Computed values

- orthorhombic Mo3NbC3Si (Immm): PET-OMAD-S (machine-learned potential) ΔE_f 0.2 eV per atom
- cubic zirconium silicate (ZrSiO4) (F-43m): GW (G0W0@PBE) theoretical energy gap 7.0 eV; vs experiment: ZrSiO4 (amorphous): band gap 6.0 eV
- Ba2SrTi3O9 (Pmm2), -1% uniaxial strain along [010]: r2SCAN meta-GGA E(ε) − E(0) 0.944 meV per atom, uniaxial stress σ (positive in tension) -2.402 GPa
- monoclinic Sn2GeSi5 (Pm): DFT (PBE) (remark: doubtful: the gap is so narrow that the bands may be inverted) electron effective mass 0.15 mₑ
- InGaPAs (R3m), -1% biaxial strain in the (0001) plane: PET-OMat-S (machine-learned potential) mean atomic volume 25 Å³/atom
- hexagonal scandium monotelluride (ScTe) (P63/mmc), +3% strain along [0001], no Poisson relaxation: DFT (PBEsol) (remark: doubtful: the average over energy may be far from the value at the Fermi level itself, and can even change the other way) electronic density of states near the Fermi level (within about 0.2 eV) 0.611 states/eV per atom
- InScNP (P3m1), +2.25% biaxial strain in the (0001) plane: DFT (PBE) (remark: without LO-TO splitting) top zone-centre optical mode 461 cm⁻¹
- ilmenite-type manganese metagermanate, uniaxial [0001] strain of -1.2%: rigid-ion Morse (force field) E(ε) − E(0) 1.112 meV per atom, uniaxial stress σ (positive in tension) -2.833 GPa
- cubic Mg2TlGa (F-43m): r2SCAN meta-GGA electronic density of states near the Fermi level (within about 0.2 eV) 0.380 states/eV per atom
- CoAgAl2 (P4/mmm), +2% uniaxial strain along [001], other dimensions held: DFT-LDA theoretical energy gap 0.0 eV
- GeSi5N8 (Pm), +1% uniaxial strain along [010]: GFN1-xTB (tight binding) mean atomic volume 12 Å³/atom
- SrBiSe2F, sheet: DFT (PBEsol) theoretical direct gap E_g,dir 0.730 eV
- CsKCr4As4 (C2/m), at 1 GPa: DFT (PBE) mean atomic volume 21 Å³/atom
- monoclinic HfTiSe2Te2 (P2/m): r2SCAN meta-GGA mean atomic volume 28 Å³/atom
- MnCdSeTe (P3m1): PET-OMat-S (machine-learned potential) (remark: without LO-TO splitting) top zone-centre optical mode 160 cm⁻¹
- rhombohedral TaNb2V2N5 (R3m): PET-OMAD-S (machine-learned potential) (remark: without LO-TO splitting) top zone-centre optical mode 614 cm⁻¹
- Ti2ZrVSi4 (Pmmm): DFT (PBEsol) electronic density of states near the Fermi level (within about 0.2 eV) 0.579 states/eV per atom
- WCo3PtNi3 (P-4m2), -1% uniaxial strain along [110]: DFT (PBEsol) net magnetization 0.4 Bohr magnetons per atom
- monoclinic Zn4Se2STe (Pm): Stillinger-Weber (force field) mean atomic volume 24 Å³/atom
- monoclinic La4TeS3O4 (Cm), +1% (100) biaxial strain: HSE06 hybrid DFT theoretical direct gap E_g,dir 2.740 eV
- parascandolaite (potassium magnesium fluoride): PET-OMAD-S (machine-learned potential) mean atomic volume 13 Å³/atom; vs experiment: volume 12.70 Å³/atom (diffraction)
- orthorhombic ScInN2 (Pmm2), +0.75% (001) biaxial strain: DFT (PBEsol) longest center-to-vertex distance in the N coordination polyhedron 2.337 Å, perpendicular strain ε_⊥ along the (001) normal -0.438 %
- rhombohedral Na4AsF (R-3m): DFT (PBE) ΔE_f -1.1 eV per atom
- hexagonal LuNi5 (P6/mmm), sheared by +1.12% between the [0001] and [11-20] axes: RPBE electronic density of states near the Fermi level (within about 0.2 eV) 0.995 states/eV per atom, spin polarization around the Fermi energy -40.16 %, highest spin moment of any atom 0.390 μB
- orthorhombic CsInSeTe (Fmmm): DFT (PBE) theoretical direct gap E_g,dir 1.521 eV
- cubic MnPtGa (F-43m), in the unit cell of MnPtSb: r2SCAN meta-GGA minimum optical phonon frequency ω_min at the Γ point (imaginary modes negative) 110.3 cm⁻¹
- tetragonal Al3AsSb2 (I-4m2): PBEsol+D3(BJ) mean atomic volume 27 Å³/atom
- SnZrF6, sheet, -0.5% biaxial strain in its plane: HSE06@PBE E_vac − E_VBM 7.8 eV
- monoclinic SnSi3Ge4 (Cc): GFN1-xTB (tight binding) energy relative to the Cm ordering with 42% unlike pairs -3.827 meV per atom
- tetragonal CZTS (Cu2ZnSnS4) (I-42m), uniaxial [001] strain of -1%: DFT (PBE) E(ε) − E(0) 0.351 meV per atom, uniaxial stress σ (positive in tension) -0.493 GPa
- Sb2Te3, sheet, -3% biaxial strain in its plane: HSEsol theoretical energy gap 1.1 eV
- trigonal InGaP2 (P3m1), -3% strain along [1-100], no Poisson relaxation: PET-MAD-S 1.6 (machine-learned potential) E(ε) − E(0) 8.685 meV per atom, uniaxial stress σ (positive in tension) -4.099 GPa